formula, symmetry, case, measured, theory, remark, result
BiF3, Fm-3m, started as P-43m, "volume 12.09 Å³/atom (295 K, diffraction)", PBEsol, -, volume 11.5 A^3/atom
Ga3PAsSb, P3m1, -, -, PET-OMat-S (machine-learned potential), -, frequency of the lowest Γ-point optical mode (negative values denote imaginary frequencies) 48.38 1/cm
Sc2GaN3, P-3m1, on the lattice of Sc2InN3, -, LDA, -, calculated bandgap energy 0.79 eV
PdMg, P4/mmm, -, -, WC, without LO-TO splitting, ω_max(Γ) 256 1/cm
ordered Mg0.5Zn0.5O, "R-3m, #166", "(0001) biaxial strain, ε_∥ = +2.4%, ε_⊥ = 0", -, rigid-ion Morse (force field), -, energy relative to the unstrained structure 13.49 meV/atom; mean in-plane stress (negative in compression) 9.136 GPa
SbAgSn2Al2, "P-6m2, #187", at the lattice parameters of SbAgSn2In2, -, PBE, -, calculated bandgap energy 0.00 eV
breithauptite (NiSb), P63/mmc, -1.5% biaxial strain in the (0001) plane, -, PET-OMat-S (machine-learned potential), -, energy relative to the unstrained structure 3.185 meV/atom; mean in-plane stress (negative in compression) -2.064 GPa
CZTS, "I-42m, #121", -, "Cu2ZnSnS4 (I-4): volume 20.02 Å³/atom (293 K, diffraction)", PBE+D3, -, volume 19.8 A^3/atom
CdZnSc4O8, F-43m, -, -, MACE-MPA-0+D3(BJ) (machine-learned potential), without LO-TO splitting, ω_max(Γ) 641 1/cm
TiCu, "P-6m2, #187", P = 1.5 GPa, -, PBEsol, -, DOS within ~0.2 eV of E_F 1.051 states/eV per atom; mean magnitude of the group velocity on the Fermi surface 2.977 10⁵ m/s
Sr2ZrSnO6, "Amm2, #38", -, -, PBEsol, -, cell length a 8.150 Å; b-axis length 5.806 Å; c-axis lattice parameter 5.815 Å; theoretical density 5.808 g/cm³; average nearest-neighbor distance ⟨d_NN⟩ 2.178 Å; shortest interatomic distance involving Sn 2.017 Å
Sn2PbSi5, "Cm, #8", at the lattice parameters of Sn2GeSi5, -, PBE, -, calculated bandgap energy 0.00 eV